First-principles data

compound & space group & case & theory & calculated E_gap [eV] & expt. \\
\hline
Fe-Al compound Fe2Al & I4/mmm & (100) face, 4.3 Å thin film & HSE06 & 0.00 & - \\
Au5Cu & P-62m & - & HSE06 & 0.00 & - \\
Mn-Sn compound MnSn & P6/mmm & (10-11) face, 4.2 Å thin film & PBEsol+SOC & 0.00 & - \\
Ba-Ca-Mg-In compound BaCa2Mg2In2 & R-3m & (11-20) face, 7.6 Å thin film & r²SCAN & 0.00 & - \\
Ag7AuSn & Imm2 & - & HSE06 & 0.00 & - \\
Hf3Ru4Al & Pmmm & - & HSE06 & 0.00 & - \\
In2AlSb3 (indium aluminum antimonide) & Cmc2_1 & (010) face, 9.1 Å thin film & HISS & 0.00 & - \\
Ti-Rh compound TiRh5 & Cmmm & (100) face, 3.8 Å thin film & HSE06 & 0.00 & - \\
Al3InP2As2 (11-20) surface & R3m & 6.0 Å thin film & HSE12+SOC & 1.34 & - \\
InBiS2 (indium bismuth sulfide) & C2/m & (010) face, 5.6 Å thin film & PBEsol & 0.56 & - \\
La4PdPtN4 (lanthanum palladium platinum nitride) & Cmmm & - & HSE12s & 0.43 & - \\
TiSe2 (titanium selenide) & - & (001) film, ~8 Å thick, outermost Se replaced by Te & AM05 & 0.00 & - \\
Ti3SiO8 & P3m1 & - & HSE06 & 5.11 & - \\
ordered LaIn0.5Ga0.5 (110) surface & Fm-3m & 13.5 Å thin film & v2-sregTM & 0.00 & - \\
Li2TlCl3 (lithium thallium chloride) & - & (010) film, with a thickness of about 8 Å, orientation given in the ordered crystal's own axes & TASK & 5.08 & - \\
K2AgVS4 (potassium silver vanadium sulfide) & Fddd & (010) face, 12.8 Å thin film & HSE06 & 1.92 & - \\
SrTcO3 (strontium technetium oxide) & - & (110) film, with a thickness of about 10 Å, orientation given in the ordered crystal's own axes & r²SCAN & 0.75 & - \\
CrSb3SeS7 & R3m & - & r2SCAN+rVV10 & 0.00 & - \\
Ba2ThS6 (barium thorium sulfide) & P4_2/nmc & - & PBEsol & 1.12 & band gap = 2.46 eV (optical measurement) \\
BiMgS2Br & - & (100) film, with a thickness of about 13 Å, orientation given in the ordered crystal's own axes & HISS & 2.26 & - \\
Hg2Cd3SeTe4 (11-20) surface & R3m & 4.5 Å thin film & N12-SX & 2.36 & - \\
Co2Hf3Ge4 (cobalt hafnium germanide) & C2/m & - & PBEsol & 0.00 & - \\
BaSr4Zn & P4/mmm & - & HSE06 & 0.00 & - \\
K2NiF6 (potassium nickel fluoride) & Fm-3m & (111) face, 14.0 Å thin film & r2SCAN+rVV10 & 2.50 & - \\
Co2Ni5RuGe2Si6 & P1 & - & HSE06 & 0.00 & - \\
BaIr2As2 & I4/mmm & - & r²SCAN & 0.00 & - \\
Cs3H2F (001) surface & Immm & 19.6 Å thin film & HSE06 & 2.94 & - \\
SiC (010) surface & Amm2 & 15.7 Å thin film & r²SCAN & 0.00 & bulk SiC (6H, P63mc): band gap = 3.03 eV \\
ZrGe3 (zirconium germanide) & - & (001) film, ~10 Å thick, outermost Zr replaced by Sc & PBEsol & 0.00 & - \\
Hf5ZrN6 (hafnium zirconium nitride) & P-6 & - & v2-sregTM & 0.00 & - \\
Y5Bi4S & I4/m & (110) surface, 20.4 Å film & HSE06 & 0.00 & - \\
Y2RhSn & P21/m & - & PBEsol & 0.00 & - \\